Q: What does r2SCAN give for Hf-site Y (site 3 of 3) in Hf5RuZn4 (space group P4/mmm) (20% Y doping)?
A: The unit cell dimension a is 3.314 Å, the c lattice constant is 16.63 Å, the average bond length at the dopant site (14 nearest neighbors) is 3.188 Å and the change in cell volume per atom is 4.554 %.

Task: estimate the MVS result for CoTeBr (space group Pmmn) (remark: doubtful).
Answer: N(E) within ~0.2 eV of E_F 0.398 states/eV per atom and electron spin polarization in an energy window around E_F -24.53 %

Task: estimate the HSEsol result for Ni-site Au in CoNi2Al4 (space group R-3m) (1-in-8 replacement).
Answer: N(E) within ~0.4 eV of E_F 0.189 states/eV per atom

Task: estimate the PBEsol result for the (001) ZrCuSi surface (space group Pnma) (14.4 Å thick layer).
Answer: N(E) within ~0.2 eV of E_F 0.664 states/eV per atom

Task: estimate the PBEsol result for Al-site Sb in Co2AlSi2 (space group P-3m1) (1-in-6 replacement).
Answer: ΔE_sub 2.30 eV

Task: estimate the r2SCAN result for Co substituting for In in PtIn2 (space group Fm-3m) (1 in 16) (remark: doubtful).
Answer: ΔE_sub 1.65 eV

Q: What does HSE06 give for TaNbCo3Al3 (space group P4mm)?
A: The N(E) within ~0.4 eV of E_F is 0.414 states/eV per atom, the electron spin polarization in an energy window around E_F is 3.74 % and the highest spin magnetic moment among all atomic sites is 2.199 μB.

Task: estimate the HSE06 result for BaSbO2Cl (space group Cmcm).
Answer: unit cell dimension a 5.880 Å, lattice constant b 13.02 Å, c lattice constant 5.524 Å, mass per unit volume 5.130 g/cm3, average nearest-neighbor distance 2.425 Å and separation of the closest pair of atoms 2.072 Å
In experiments on BaSbO2Cl (Cmcm), a = 5.849, b = 12.793, c = 5.514 Å (diffraction, on the paper's own axes).

Task: estimate the MACE-MPA-0 (machine-learned potential) result for O-site S (next to 2 Bi and 1 In) in InBiO4 (space group Cmmm) (1-in-16 replacement).
Answer: ΔE_sub 2.49 eV

Q: What does r2SCAN give for LaZr8 (space group I4/mmm)?
A: The unit cell dimension a is 9.804 Å and the c lattice constant is 4.551 Å.

Task: estimate the PBEsol result for ordered Sc1.5In0.5N (space group P63/mmc) (remark: doubtful).
Answer: N(E) within ~0.4 eV of E_F 0.356 states/eV per atom

Q: What does PET-OMat-S (machine-learned potential) give for Ti5MnRh4 (space group P4/mmm)?
A: The elastic modulus C44 is 57.38 GPa, the ν_H is 0.365, the aggregate compressional wave velocity V_P is 5.608 km s⁻¹, the polycrystalline transverse sound velocity is 2.588 km s⁻¹ and the Debye temperature from elastic wave velocities is 355.2 K.

Task: estimate the rev-vdW-DF2 result for Al3TeSe3 (space group Pm).
Answer: mass per unit volume 4.609 g/cm3, average nearest-neighbor distance 2.550 Å, unit cell dimension a 6.648 Å, lattice constant b 3.807 Å, c lattice constant 12.87 Å and lattice parameter β (conventional cell) 99.78 degrees

Q: What does HSE06 give for the (010) surface of RbSbS2 (space group P-1) (9.2 Å film)?
A: The calculated lowest direct bandgap is 2.663 eV.

Task: estimate the HSEsol result for a neutral missing Pt atom (site 1 of 5) in MgHfPt14 (space group P4/mmm) (32-atom supercell).
Answer: N(E) within ~0.4 eV of E_F 0.780 states/eV per atom

Task: estimate the PBEsol result for the (11-20) ordered LiNbSe1.5S0.5 surface (space group P3m1) (8.6 Å thick layer).
Answer: ionization energy 4.29 eV

Q: What does PET-MAD-S 1.6 (machine-learned potential) give for Ca2MgMoO6 (space group Fm-3m)?
A: The ν_H is 0.257, the aggregate compressional wave velocity V_P is 7.809 km s⁻¹, the polycrystalline transverse sound velocity is 4.464 km s⁻¹ and the Debye temperature from elastic wave velocities is 650.0 K.

Task: estimate the PBEsol result for Te-site Sb in ordered Cd0.5Hg0.5Se0.75Te0.25 (space group R3m) (1-in-4 replacement) (remark: doubtful: the moment doesn't fit the electron count, so bands are partly filled on this k-mesh).
Answer: cell spin magnetic moment 0.632 μB and highest spin magnetic moment among all atomic sites 0.123 μB

Q: What does mBEEF give for the (100) CrRh8 surface (space group I4/mmm) (8.0 Å thick layer) (remark: doubtful: it includes the strain energy of another functional's geometry)?
A: The surface energy γ is 2.42 J/m².

Task: estimate the r2SCAN result for Sc3URe8 (space group P3m1).
Answer: N(E) within ~0.4 eV of E_F 0.811 states/eV per atom, electron spin polarization in an energy window around E_F 3.66 % and highest spin magnetic moment among all atomic sites 1.778 μB

Q: What does LDA give for Cu-site Fe (6-fold site) in Co3Cu3S8 (space group R-3m) (1-in-6 replacement)?
A: The N(E) within ~0.4 eV of E_F is 0.611 states/eV per atom, the electron spin polarization in an energy window around E_F is -9.93 %, the cell spin magnetic moment is 1.192 μB and the highest spin magnetic moment among all atomic sites is 0.884 μB.

Q: What does PBEsol give for ordered In0.75Ga0.25Te0.75S0.25 (space group Cm)?
A: The calculated energy gap between occupied and unoccupied states is 0.000 eV.

Task: estimate the MACE-MPA-0 (machine-learned potential) result for Fe-site Mn (13-fold site) in ordered Fe2CoSn0.5Si0.5 (space group P-4m2) (1-in-16 replacement).
Answer: ΔE_sub 0.23 eV

Q: What does r2SCAN+SOC give for Ti-site Zr (site 1 of 2) in Ti4BiN2S (space group P-6m2) (1-in-16 replacement)?
A: The ΔE_sub is 0.04 eV.

Task: estimate the LDA result for the (100) Mo2RhNi surface (space group I4/mmm) (5.6 Å thick layer).
Answer: N(E) within ~0.2 eV of E_F 1.364 states/eV per atom

Task: estimate the PET-OMat-S (machine-learned potential) result for NbMnNiAl (space group F-43m).
Answer: average volume per atom 13.5 Å³ per atom

Task: estimate the r2SCAN+SOC result for Au substituting for Pd (site 3 of 3) in YPd6Cu6 (space group C2/m) (1 in 12).
Answer: N(E) within ~0.4 eV of E_F 0.321 states/eV per atom

Task: estimate the HSE06 result for Pb3Hg3SeTe2S3 (space group Cm) (remark: doubtful: it includes the strain energy of another functional's geometry).
Answer: mixing energy relative to Pb3Hg3SeTe5 and Pb3Hg3SeS5 in the Cm structure 39.80 meV/atom

Q: What does HSE12 give for CoSe (space group R3m)?
A: The N(E) within ~0.4 eV of E_F is 0.378 states/eV per atom.

Q: What does r2SCAN give for the (100) MgVGe surface (space group P4/nmm) (3.8 Å thick layer)?
A: The calculated band gap is 0.00 eV.

Q: What does r2SCAN+rVV10 give for Cu-site Hg in YCuO3 (space group Pbcm) (1-in-8 replacement)?
A: The cell spin magnetic moment is 1 μB and the highest spin magnetic moment among all atomic sites is 0.231 μB.

Q: What does HSE06 give for Mn-site Cu (site 1 of 2) in YScMn2CSi2 (space group Cm) (1-in-8 replacement) (remark: doubtful: it includes the strain energy of another functional's geometry)?
A: The ΔE_sub is -0.14 eV.